Computed values

* iron copper germanide (Fe$_{2}$CuGe) (P4/mmm): r²SCAN ΔH$_{f}$ 0.0 eV per atom
* titanium oxide (Ti$_{6}$O) (P$\bar{3}$1m): r²SCAN volume per atom 15 A^3/atom; vs measured: volume = 15.43 Å³/atom (diffraction)